## Fe4GeSi3 (R3), +2% biaxial strain in the (0001) plane
PBE results
volume per atom: 11.8 Å3/atom

## CuFe (R-3m)
PBEsol results
volume per atom: 11.2 Å3/atom

## Al3GaO12Zn6 (Cm)
r²SCAN results
volume per atom: 10.7 Å3/atom

## K2La2O7Sr3 (Immm)
PBEsol results
volume per atom: 18.1 Å3/atom

## MgNaSb (P4/nmm)
PBEsol+D3(BJ)-ATM results
volume per atom: 25.5 Å3/atom
experiment: volume = 27.57 Å³/atom (diffraction)

## HfN6Ti5 (P-1)
r²SCAN results
volume per atom: 9.9 Å3/atom

## RuSe2 (Pnnm)
CHGNet 0.3.0 (machine-learned potential) results
volume per atom: 19.0 Å3/atom
experiment: RuSe2 (Pa-3): volume = 17.42 Å³/atom (diffraction)

## As12Fe3Sr14 (R3)
PBE results
volume per atom: 29.2 Å3/atom

## AlB2N2P (P-6m2), P = 3 GPa
PBE+D3(BJ) results
volume per atom: 11.9 Å3/atom

## MgO2Zn (R-3m)
MACE-MPA-0 (machine-learned potential) results
volume per atom: 9.9 Å3/atom

## As2Cd2Sr (P-3m1), uniaxially strained by +1% along [1-100]
optB88-vdW results
volume per atom: 26.4 Å3/atom

## C2SiW (P3m1)
LDA results
volume per atom: 11.3 Å3/atom